Crystal	Space group	Case	Functional	Remark	Mean atomic volume [Å^3/atom]	experiment
Al4 Cu3 Pt1	Im-3m, cubic	-	HISS	-	13.4	-
B2 Mn6 Si1	Immm, orthorhombic	under biaxial strain of -0.8% in the (100) plane	r2SCAN meta-GGA	-	9.3	-
Pb10 S1 Se1 Te8	C2/m, monoclinic	-	DFT (PBEsol)	-	32.0	-
Cd1 Se1	P63/mmc, hexagonal	-	rev-vdW-DF2	-	27.8	Cd1 Se1 (P63mc): volume = 28.05 Å³/atom (diffraction)
In1 Pt1 Si1	Pnma, orthorhombic	-	MACE-MPA-0 (machine-learned potential)	-	18.1	-
ZrTa2CrC4	R3m	-	DFT (PBEsol)	-	10.7	-
Sn2PtS3Se3	P3m1	at 3 GPa	CHGNet 0.3.0+D3(BJ) (machine-learned potential)	-	20.4	-
C4H9NS3	P212121, orthorhombic	-	r²SCAN+D3(BJ)	-	11.9	-
Cu2 Ni3 Pt1	P-3m1, trigonal	-	HSE06 hybrid DFT	doubtful	12.6	-
Be2 Se5 Zn3	R3m, rhombohedral	-	r2SCAN meta-GGA	-	20.5	-
C1 Gd2 N2 O2	P-3m1, trigonal	-	DFT (PBEsol)	-	14.2	-
InGaAs2	Pmm2	-	DFT (PBEsol)	-	20.6	-
H4 Si1	C2/c, monoclinic	external pressure of 6 GPa	vdW-DF3-opt1	-	8.1	-
C5 Fe1 O5	C2/c, monoclinic	external pressure of 1.5 GPa	HSE06+D3	-	14.2	C5 Fe1 O5 (C2/c) at ambient pressure: volume = 16.01 Å³/atom (diffraction)
wurtz-kesterite Ag2ZnSiS4	-	under uniaxial strain of +1.5% in the [010] direction	r2SCAN meta-GGA	-	20.9	-
Cu2MnSiS3Se	Cm	at 5 GPa	r2SCAN meta-GGA	-	18.1	-
Ni3 Ti1	P63/mmc, hexagonal	-	DFT (PBEsol)	-	11.3	-
Co1 La2 N3	Immm, orthorhombic	-	DFT (PBEsol)	-	14.2	-
Al2 As1 B2 In1 Sb4	Imm2, orthorhombic	-	r2SCAN meta-GGA	-	24.3	-
As2 Ca1 Ce1 Pd2	Pnnm, orthorhombic	-	DFT (PBEsol)	-	20.3	-
Co6 Pd1 Pt1	Cm, monoclinic	-	r2SCAN meta-GGA	-	12.1	-
TiNb3Co7Cu	R3m	-	DFT (PBEsol)	-	12.2	-
Ba3BiO	Pm-3m	+1% biaxial strain in the (111) plane	WC	-	31.6	-
zircon LuVO4	-	-	SevenNet-0 (machine-learned potential)	-	13.1	volume = 12.80 Å³/atom (298 K, diffraction)